Computed values

Within PBEsol, the (010) surface plane of monoclinic Ga2Al2N3As (space group Cm) (8.4 Å slab) is found to have an electron affinity of 4.00 eV.
Measurements on the (111) surface of Cu (Fm-3m) find a work function of 4.9 eV (fcc, (111) face, STM local work function spectroscopy). The (111) surface of Cu (space group Fm-3m) (12.3 Å film) was studied in PBE, where its work function equals 4.78 eV.
A (100) film of TaWMo (about 8 Å thick (on the ordered crystal's own axes), with Re for the outermost Mo) was studied in r²SCAN, where its work function equals 4.11 eV.
Within optB88-vdW, trigonal FeCo2 (space group P-3m1) is found to have a magnetic moment per atom of 1.92 μ_B/atom.
The (11-20) surface plane of rhombohedral Al2PAs (space group R3m) (11.9 Å slab) was studied in PBE+D3 (remark: doubtful: it includes the strain energy of another functional's geometry), where its γ_surf equals 0.96 J m-2.
Within PBEsol, a neutral Mo vacancy in MoP (space group P3m1) (36-atom cell) is found to have a mean outward relaxation of the nearest neighbours around the defect of -0.052 Å and a maximum displacement of a host atom from its unrelaxed position of 0.062 Å.
Within PBEsol, the (010) surface plane of monoclinic In3GaP2As2 (space group Cm) (6.2 Å slab) is found to have an ionisation energy of 5.10 eV.
The (11-20) surface plane of rhombohedral PbCdTe2 (space group R-3m) (6.6 Å slab) was studied in PBEsol, where its γ_surf equals 0.44 J m-2.
The point defect Si_{P} (next to 4 Al) in trigonal InAl2P2As (space group P3m1) (site fraction 1/8) was studied in MACE-MPA-0 (machine-learned potential), where its substitution energy E_sub equals 1.72 eV.
The point defect Br_{Se} in hexagonal KNbSe2 (space group P6_3/mmc) (doped at 1 in 16, biaxially strained by -2% in the (0001) plane) was studied in PBEsol (remark: doubtful: it includes the strain energy of another functional's geometry), where its substitution energy E_sub equals 1.36 eV.
Within MACE-MPA-0 (machine-learned potential), NaLiSr6Ir2O12 (space group R32) is found to have a bulk modulus of 94 GPa.
The (100) surface of CeRuPO (space group P4/nmm) (4.0 Å film) was studied in PBEsol, where its γ_surf equals 1.63 J m-2.
The point defect B_{Ge} (site 2 of 2) in orthorhombic SnGe2SiO8 (space group Imm2) (25% B doping) was studied in PBEsol (remark: doubtful: the moment doesn't fit the electron count, so bands are partly filled on this k-mesh), where its total spin moment per cell equals 0.832 Bohr magnetons and its largest single-site spin moment (m_max) equals 0.173 Bohr magnetons.
The point defect Mo_{Ir} in a sheet of CoIrCl6 (site fraction 1/4) was studied in HSE06, where its theoretical largest eigenvalue gap in the neighborhood of the Fermi level equals 1.878 eV, its theoretical HOMO-LUMO energy gap ΔEHL equals 1.878 eV, its total spin moment per cell equals 3 Bohr magnetons and its largest single-site spin moment (m_max) equals 2.001 Bohr magnetons.
Within HSE06@PBE, the (100) surface plane of orthorhombic ZnSiN2 (13.1 Å slab) is found to have an electron affinity of 2.99 eV.
Within r2SCAN+rVV10, a 2D form of monoclinic WMoS2Se2 (space group Pm) (1-layer slab) (remark: doubtful) is found to have an electron affinity of 4.40 eV.
trigonal InGa2P2As (space group P3m1) was studied in PBEsol, where its bulk modulus equals 72 GPa.
The (11-20) surface plane of rhombohedral SnHfGe2 (space group R3m) (8.7 Å slab) was studied in PBEsol (remark: doubtful: the cells may differ in a second way, such as a distortion that only some of them made, so their differences needn't come from the stated change), where its work function equals 4.62 eV.
Within PET-MAD-S 1.6 (machine-learned potential), monoclinic NbMo5 (space group P2/m) is found to have a G_VRH of 90.27 GPa, a Young's modulus E in the Hill approximation of 230.1 GPa, a Poisson's ratio (Voigt–Reuss–Hill average) of 0.275, a polycrystalline longitudinal sound velocity of 5.432 km/s, an aggregate shear-wave velocity VS of 3.028 km/s and a ΘD (elastic) of 397.5 K.
Within PBE, the (001) surface plane of rutile GeO2 (7.3 Å slab) is found to have a γ_surf of 2.04 J m-2.
Within PBE, the point defect P_{Si} (site 2 of 3) in monoclinic Ge11Si3 (space group Cm) (site fraction 1/9) is found to have a lattice constant a of 6.998 Å, a lattice constant b of 4.050 Å, a lattice constant c of 23.09 Å, an average distance from the dopant site to its 4 nearest neighbors of 2.469 Å and a relative change in mean atomic volume of 0.794 %.
As measured, bulk GaN (zincblende, F-43m) has a band gap of 3.3 eV (0 K). Within HSE06, the (110) surface of zinc-blende GaN (space group F-43m) (9.7 Å film) is found to have a theoretical Eg of 2.65 eV.
Experiment gives undoped BiB3O6 (C2) a band gap of 4.55 eV (single crystal). Within r²SCAN, the neutral point defect V_{O} (site 2 of 3) in alpha-BiB3O6 (calculated in a cell of 30 atoms) is found to have a theoretical largest eigenvalue gap in the neighborhood of the Fermi level of 3.173 eV and a theoretical HOMO-LUMO energy gap ΔEHL of 3.173 eV.
The point defect Mg_{Al} (site 1 of 2) in rhombohedral Al4C3 (site fraction 1/16) was studied in PBEsol, where its lattice constant a equals 3.356 Å, its lattice constant c equals 25.09 Å, its average distance from the dopant site to its 4 nearest neighbors equals 2.116 Å and its relative change in mean atomic volume equals 1.482 %.
As measured, WO3 (P21/c) has a band gap of 2.6 eV (n-type). WO3 (space group Pm-3m) was studied in PBE, where its theoretical largest eigenvalue gap in the neighborhood of the Fermi level equals 0.371 eV and its theoretical HOMO-LUMO energy gap ΔEHL equals 0.371 eV.
trigonal HfTi2SnO8 (space group P3m1) was studied in HSE06 (remark: doubtful: it includes the strain energy of another functional's geometry), where its mixing enthalpy with respect to P3m1 HfTi3O8 and P3m1 HfSn3O8 equals -12.66 meV atom⁻¹.
tetragonal LaY3O4I4 (space group I4mm) was studied in MACE-MPA-0+D3(BJ) (machine-learned potential), where its bulk modulus equals 31 GPa.
Within PBE, Al3In3Ga2P2As6 (space group Pm) is found to have an enthalpy of formation of -0.37 eV per atom.
MgZnSe2 (space group P63mc) was studied in vdW-DF-cx, where its effective mass of electrons equals 0.13 m_e.
The (010) surface of WMoGeSi3 (space group Amm2) (9.1 Å film) was studied in PBE, where its near-Fermi-level density of states (DOS, window half-width ≈ 0.2 eV) equals 0.532 states/eV per atom.
Within HSE06@PBE, the neutral point defect Si_{C} (site 2 of 2) in trigonal Si6GeC5 (space group P31m) (calculated in a cell of 36 atoms) is found to have a theoretical largest eigenvalue gap in the neighborhood of the Fermi level of 2.006 eV and a theoretical HOMO-LUMO energy gap ΔEHL of 2.006 eV.
Within PBE, a thin film exposing the (11-20) face of Al (thickness t ≈ 10 Å) is found to have a lattice constant a of 4.710 Å, a lattice constant b of 4.951 Å, a mean nearest-neighbor separation of 2.776 Å and an out-of-plane distance between the outermost atoms of 8.396 Å.